Simulation summary

tetragonal Ag1 Ir3 in P4/mmm, No. 123 was studied in PET-OMAD-S (machine-learned potential), where its elastic stiffness c44 equals 112.5 GPa, its Poisson's ratio (Hill) equals 0.284, its isotropic aggregate VP equals 4.713 km s⁻¹, its speed of sound (shear waves, polycrystal) equals 2.589 km s⁻¹ and its Debye characteristic temperature from elastic data equals 350.8 K.
tetragonal Al2 Nb1 Ti1 in I4/mmm, No. 139 was studied in PET-OMat-S (machine-learned potential), where its elastic stiffness c44 equals 117.1 GPa and its Poisson's ratio (Hill) equals 0.278.
matlockite-type SrFCl was studied in PET-OMAD-S (machine-learned potential), where its elastic stiffness c44 equals 26.48 GPa, its Poisson's ratio (Hill) equals 0.289, its isotropic aggregate VP equals 4.623 km s⁻¹, its speed of sound (shear waves, polycrystal) equals 2.519 km s⁻¹ and its Debye characteristic temperature from elastic data equals 312.2 K. In experiments on it, the C44 is 28.7 GPa (ultrasonic and Brillouin scattering).
Within PET-OMAD-S (machine-learned potential), trigonal ordered Ga0.5In0.5P in P3m1, No. 156 is found to have an elastic stiffness c44 of 29.64 GPa, a Poisson's ratio (Hill) of 0.287, a HV (empirical estimate) of 5.206 GPa, an isotropic aggregate VP of 5.062 km s⁻¹, a speed of sound (shear waves, polycrystal) of 2.769 km s⁻¹ and a Debye characteristic temperature from elastic data of 324.4 K.
Within DFT-PBEsol, rock-salt niobium(IV) carbide in Fm-3m, No. 225 (at 5 GPa) is found to have an elastic stiffness c44 of 173.8 GPa, a Poisson's ratio (Hill) of 0.234, an isotropic aggregate VP of 8.912 km s⁻¹, a speed of sound (shear waves, polycrystal) of 5.253 km s⁻¹ and a Debye characteristic temperature from elastic data of 783.1 K. When NbC (Fm-3m) at ambient pressure is measured, the Debye temperature is 761 K (calorimetric, per gram-atom basis, average or preferred value, low-temperature heat capacity). When NbC (fcc, Fm-3m) at ambient pressure is measured, the Poisson's ratio is 0.21. When NbC (rock salt, Fm-3m) at ambient pressure is measured, the C44 is 150 GPa (single crystal).
TiWCo6 in P-6m2 was studied in SevenNet-l3i5 (machine-learned potential), where its elastic stiffness c44 equals 63.96 GPa, its Poisson's ratio (Hill) equals 0.355, its isotropic aggregate VP equals 5.619 km s⁻¹, its speed of sound (shear waves, polycrystal) equals 2.662 km s⁻¹ and its Debye characteristic temperature from elastic data equals 393.6 K.
rhombohedral ordered Sn0.125Si0.875 in R3m, No. 160 was studied in DFT-PBEsol, where its elastic stiffness c44 equals 45.11 GPa, its Poisson's ratio (Hill) equals 0.260, its HV (empirical estimate) equals 7.060 GPa, its isotropic aggregate VP equals 6.903 km s⁻¹, its speed of sound (shear waves, polycrystal) equals 3.930 km s⁻¹ and its Debye characteristic temperature from elastic data equals 466.8 K.
Within PET-OMAD-S (machine-learned potential), trigonal Al2 B1 Sb3 in P3m1, No. 156 is found to have an elastic stiffness c44 of 25.96 GPa, a Poisson's ratio (Hill) of 0.285, a HV (empirical estimate) of 4.544 GPa, an isotropic aggregate VP of 4.606 km s⁻¹, a speed of sound (shear waves, polycrystal) of 2.524 km s⁻¹ and a Debye characteristic temperature from elastic data of 285.8 K.
rhombohedral Al2 Ti3 W3 in R32, No. 155 was studied in PET-OMat-S (machine-learned potential), where its elastic stiffness c44 equals 82.29 GPa, its Poisson's ratio (Hill) equals 0.322, its isotropic aggregate VP equals 5.091 km s⁻¹, its speed of sound (shear waves, polycrystal) equals 2.607 km s⁻¹ and its Debye characteristic temperature from elastic data equals 345.4 K.
Within PET-OMAD-S (machine-learned potential), xenotime-type lutetium orthophosphate is found to have an elastic stiffness c44 of 51.26 GPa, a Poisson's ratio (Hill) of 0.253, an isotropic aggregate VP of 5.705 km s⁻¹, a speed of sound (shear waves, polycrystal) of 3.280 km s⁻¹ and a Debye characteristic temperature from elastic data of 477.6 K. When LuPO4 (I41/amd) is measured, the C44 is 84.6 GPa (Brillouin scattering), the Poisson's ratio is 0.31 (Hill average of elastic constants measured by Brillouin scattering), the longitudinal speed of sound is 6.396 km/s (single crystal, Hill average of earlier measured single-crystal elastic constants), the transverse speed of sound is 3.351 km/s (single crystal, Hill average of earlier measured single-crystal elastic constants) and the Debye temperature is 495.1 K (single crystal, from elastic constants).
Within PET-OMat-S (machine-learned potential), GaAl2P2Sb in P3m1 is found to have an elastic stiffness c44 of 32.22 GPa, a Poisson's ratio (Hill) of 0.261, a HV (empirical estimate) of 5.569 GPa, an isotropic aggregate VP of 5.624 km s⁻¹, a speed of sound (shear waves, polycrystal) of 3.196 km s⁻¹ and a Debye characteristic temperature from elastic data of 369.0 K.
Within DFT-r2SCAN, rock-salt YS in Fm-3m is found to have an elastic stiffness c44 of 25.85 GPa, a direction-averaged ωp of 6.864 eV, a (ρλ)_avg over directions of 10.07 10⁻¹⁶ Ω m², a Poisson's ratio (Hill) of 0.295, an isotropic aggregate VP of 5.856 km s⁻¹ and a speed of sound (shear waves, polycrystal) of 3.157 km s⁻¹. In the lab, YS (Fm-3m) shows a C44 of 30 GPa, a Poisson's ratio of 0.284 (NaCl type, polycrystal), a longitudinal speed of sound of 5.794 km/s (single crystal, isotropic average of ultrasonic single-crystal elastic constants) and a transverse speed of sound of 3181 m/s (NaCl type, polycrystal).
cubic Mg1 Sc1 in Pm-3m, No. 221 (constrained to the ScAg lattice) was studied in DFT (LDA), where its elastic stiffness c44 equals 66.76 GPa, its direction-averaged ωp equals 4.286 eV, its (ρλ)_avg over directions equals 8.907 10⁻¹⁶ Ω m² and its Poisson's ratio (Hill) equals 0.344.
tetragonal Cu1 In1 Ti2 in I4/mmm, No. 139 was studied in MACE-MPA-0 (machine-learned potential), where its elastic stiffness c44 equals 89.48 GPa, its Poisson's ratio (Hill) equals 0.323, its isotropic aggregate VP equals 4.889 km s⁻¹, its speed of sound (shear waves, polycrystal) equals 2.500 km s⁻¹ and its Debye characteristic temperature from elastic data equals 324.4 K.
GaBSb2 in P-4m2 was studied in PET-OMAD-S (machine-learned potential), where its elastic stiffness c44 equals 48.00 GPa, its Poisson's ratio (Hill) equals 0.267, its HV (empirical estimate) equals 5.763 GPa, its isotropic aggregate VP equals 4.504 km s⁻¹, its speed of sound (shear waves, polycrystal) equals 2.539 km s⁻¹ and its Debye characteristic temperature from elastic data equals 296.9 K.
trigonal Au1 In1 Pd2 Sn2 in P-3m1, No. 164 was studied in PET-MAD-S 1.6 (machine-learned potential), where its elastic stiffness c44 equals 2.30 GPa and its Poisson's ratio (Hill) equals 0.445.